rhombohedral In3Al4P3As4 (R3m, #160) (ε_biax = +1.6% in the (0001) plane) was studied in GGA-PBEsol, where its m_h* (harmonic average over directions) equals 0.214 m0, its energy difference ΔE with respect to the unstrained lattice equals 5.426 meV per atom and its average in-plane stress (σ_xx + σ_yy)/2 (tensile > 0) equals 2.240 GPa. Within HSE, MnSe (R-3m) (+2% biaxial strain in the (0001) plane, other dimensions held) (remark: doubtful: it includes the strain energy of another functional's geometry) is found to have an energy difference ΔE with respect to the unstrained lattice of -4.717 meV per atom. cubic ScGa3N4 (Pm-3m, #221) (ε_biax = +1% in the (110) plane) was studied in GGA-PBEsol, where its mean atomic volume equals 10.1 Å³ per atom. Within GGA-PBE, zinc-blende aluminium phosphide (F-43m, #216) is found to have an ε_s of 10.4. As measured, it has a static permittivity of 9.8 (compilation). rhombohedral YGaO3 (R32, #155) was studied in LDA (remark: doubtful), where its m_h* (harmonic average over directions) equals 1.966 m0. monoclinic LiFeBO3 (Cc, #9) was studied in PBE+U, where its largest local spin magnetic moment μ_spin equals 3.740 Bohr magnetons. tetragonal PbCdS2 (P4/mmm, #123) (under an applied pressure of 1.5 GPa) was studied in CHGNet 0.3.0 (machine-learned potential), where its mean atomic volume equals 23.7 Å³ per atom. tetragonal TiGeO4 (P-421m, #113) (ε_biax = -2.25% in the (001) plane) was studied in r²SCAN, where its mean atomic volume equals 9.6 Å³ per atom. Within revPBE+D3(BJ), InGa4As5 (I-4m2) is found to have a mean atomic volume of 23.7 Å³ per atom. Within LDA, hexagonal VReS4 (P-6m2, #187) is found to have a mean density of states in a window of roughly ±0.2 eV centred on E_F of 0.800 states/eV per atom. Within LDA (VWN), Nd2CuO4 (I4/mmm) (+4.5% uniaxial strain along [100]) is found to have a calculated energy band gap of 0.00 eV. Within GGA-PBE, delta1-molybdenum mononitride is found to have a bulk modulus K of 348 GPa. Experimentally, MoN (P63mc) has a bulk modulus of 360 GPa (polycrystal, ultrasonic velocities). orthorhombic FeCoTe2 (Imm2, #44) was studied in r²SCAN, where its mean density of states in a window of roughly ±0.2 eV centred on E_F equals 0.589 states/eV per atom, its spin polarization P close to the Fermi level equals -16.28 % and its largest local spin magnetic moment μ_spin equals 2.278 Bohr magnetons. Within GGA-PBE, tetragonal PtPd3CuAl3 (P4mm, #99) (ε_biax = -1.2% in the (100) plane) is found to have a mean atomic volume of 14.3 Å³ per atom. Within r²SCAN, trigonal Ge2SbAuTe5 (P3m1, #156) is found to have a mean density of states in a window of roughly ±0.2 eV centred on E_F of 0.529 states/eV per atom. A sheet of HfTiSe4 was studied in r²SCAN, where its electron affinity (EA) equals 5.35 eV. Within GGA-PBE, orthorhombic ZrTaC2 (Pmm2, #25) (ε_biax = -0.5% in the (010) plane) is found to have a lattice parameter a of 2.881 Å, a b-axis lattice constant of 3.159 Å, a c-axis lattice parameter of 5.489 Å, a density ρ of 9.849 g cm⁻³, a nearest-neighbor distance averaged over all atoms of 2.275 Å and a shortest Ta–neighbor distance in the first coordination shell of 2.224 Å. Within LDA, tetragonal TaSbS5 (I4mm, #107) (remark: doubtful: it includes the strain energy of another functional's geometry) is found to have a formation energy per atom of -0.20 eV/atom. trigonal GeSi2 (P-3m1, #164) (ε_biax = -1.2% in the (0001) plane) was studied in r²SCAN, where its calculated direct gap E_g,dir equals 1.409 eV. Within LDA, HfTiSi2 (Cmmm) is found to have a formation energy per atom of -0.58 eV/atom. Within rVV10, hexagonal TaWSe4 (P-6m2, #187) is found to have a mean atomic volume of 22.1 Å³ per atom. orthorhombic AgAl (Pmmn, #59) (ε_biax = +2.4% in the (010) plane) was studied in GGA-PBE, where its mean atomic volume equals 17.1 Å³ per atom. As measured, unstrained AgAl (R-3m) has a volume of 17.18 Å³/atom (diffraction). monoclinic W4S5Se3 (Pm, #6) (ε_biax = +2% in the (001) plane) was studied in PET-OMat-S+D3(BJ) (machine-learned potential), where its mean atomic volume equals 19.1 Å³ per atom. Within LDA, rhombohedral La2PbSnO6 (R-3, #148) is found to have a mean atomic volume of 15.3 Å³ per atom.